Simulation summary

trigonal Ga<sub>3</sub>InS<sub>4</sub> (P3m1) (constrained to the InGa<sub>3</sub>Se<sub>4</sub> lattice) was studied in HSE06@PBE, where its calculated band gap equals 1.34 eV.
Within HSE06+D3(BJ)-ATM, monoclinic ZrSiN<sub>2</sub>O (Cc) is found to have a calculated band gap of 4.71 eV.
Zn3GeO4 (R3m) was studied in rev-vdW-DF2, where its calculated band gap equals 0.20 eV.
As measured, In5P2As3 (alloy, F-43m) has a band gap of 0.79 eV (film, 77 K, photoluminescence). orthorhombic In<sub>5</sub>P<sub>2</sub>As<sub>3</sub> (Imm2) (-1% isotropic strain within the (010) plane) was studied in LDA, where its calculated band gap equals 0.00 eV.